Calculated properties

SrBe3O4 (P-62c)
functional: DFT-LDA
computed largest spacing between adjacent energy levels near the Fermi level: 4.069 eV
computed ε(lowest unoccupied) − ε(highest occupied): 4.069 eV

monoclinic In3Al2P2As3 (Cm, #8)
functional: HSEsol
computed largest spacing between adjacent energy levels near the Fermi level: 1.350 eV
computed ε(lowest unoccupied) − ε(highest occupied): 1.350 eV

hexagonal WSeS (P-6m2, #187), neutral Se-on-W antisite (SeW) (next to 6 Se), 24-atom cell
functional: PBE+D3(BJ)
computed largest spacing between adjacent energy levels near the Fermi level: 0.228 eV
computed ε(lowest unoccupied) − ε(highest occupied): 0.000 eV
expt.: WSeS (P3m1): optical gap 1.89 eV (film, 1 layer, 4 K, reflectance contrast and photoluminescence)

tetragonal Ba2ZrSnO6 (P4/mmm, #123), neutral O vacancy (VO) (next to 2 Zr), 30-atom cell
functional: PBE+rVV10L
remark: doubtful: the moment doesn't fit the electron count, so bands are partly filled on this k-mesh
computed largest spacing between adjacent energy levels near the Fermi level: 2.223 eV
computed ε(lowest unoccupied) − ε(highest occupied): 0.000 eV
expt.: undoped BaZr0.5Sn0.5O3 (alloy, Pm-3m): band gap 4.2 eV (UV-vis diffuse reflectance at room temperature)

SrH4O3 (Pmc21), Ba substituting for Sr, 1 in 4
functional: HSE06@PBE
computed largest spacing between adjacent energy levels near the Fermi level: 6.177 eV
computed ε(lowest unoccupied) − ε(highest occupied): 6.177 eV

Sn2S3Se (Imm2), Fe substituting for Sn (next to 4 S and 2 Se), 1 in 8
functional: HSEsol
computed largest spacing between adjacent energy levels near the Fermi level: 0.923 eV
computed ε(lowest unoccupied) − ε(highest occupied): 0.923 eV
total magnetic moment per cell: 2 μ_B
largest local spin magnetic moment μ_spin: 2.436 μ_B

trigonal CaMgTe2 (P3m1, #156), neutral Ca-on-Mg antisite (CaMg), under +1.2% of biaxial strain in the (0001) plane, 36-atom cell
functional: HSE06@PBE
computed largest spacing between adjacent energy levels near the Fermi level: 2.994 eV
computed ε(lowest unoccupied) − ε(highest occupied): 2.994 eV

BiSbSe2Te, Pb-for-Sb substitution (PbSb) in a sheet, 1 in 7
functional: DFT-LDA
computed largest spacing between adjacent energy levels near the Fermi level: 0.756 eV
computed ε(lowest unoccupied) − ε(highest occupied): 0.000 eV

trigonal W4SSe7 (P3m1, #156)
functional: DFT-LDA
computed largest spacing between adjacent energy levels near the Fermi level: 0.679 eV
computed ε(lowest unoccupied) − ε(highest occupied): 0.679 eV

trigonal Hf2Si3C5 (P3m1, #156), N-for-C substitution (NC) (site 5 of 5), 1 in 15
functional: DFT (PBEsol)
remark: doubtful: the moment doesn't fit the electron count, so bands are partly filled on this k-mesh
computed largest spacing between adjacent energy levels near the Fermi level: 0.947 eV
computed ε(lowest unoccupied) − ε(highest occupied): 0.000 eV

monoclinic ZnCd3S4 (Cm, #8), neutral S-on-Cd antisite (SCd) (site 2 of 3), 32-atom cell
functional: B3LYP
computed largest spacing between adjacent energy levels near the Fermi level: 2.322 eV
computed ε(lowest unoccupied) − ε(highest occupied): 2.322 eV

tetragonal Ag2GaAlSe4 (I-4, #82)
functional: DFT (PBEsol)
computed largest spacing between adjacent energy levels near the Fermi level: 0.616 eV
computed ε(lowest unoccupied) − ε(highest occupied): 0.616 eV

WMoS2Se2 (P3m1), Br substituting for S (site 1 of 4), 1 in 12
functional: r2SCAN+rVV10
computed largest spacing between adjacent energy levels near the Fermi level: 0.460 eV
computed ε(lowest unoccupied) − ε(highest occupied): 0.000 eV
expt.: WMoS2Se2 (alloy, P63/mmc): optical gap 1.74 eV (nanostructure, UV-Vis absorbance)

BC15, 2D slab, middle pair
functional: DFT (PBE)
computed largest spacing between adjacent energy levels near the Fermi level: 0.387 eV
computed ε(lowest unoccupied) − ε(highest occupied): 0.000 eV

monoclinic Sn2SSe3 (P2/m, #10), P-for-S substitution (PS), 1 in 4
functional: optB88-vdW
remark: doubtful: the moment doesn't fit the electron count, so bands are partly filled on this k-mesh
computed largest spacing between adjacent energy levels near the Fermi level: 0.202 eV
computed ε(lowest unoccupied) − ε(highest occupied): 0.000 eV

monoclinic InSb3S6 (Cm, #8)
functional: r2SCAN+D4
computed largest spacing between adjacent energy levels near the Fermi level: 0.588 eV
computed ε(lowest unoccupied) − ε(highest occupied): 0.588 eV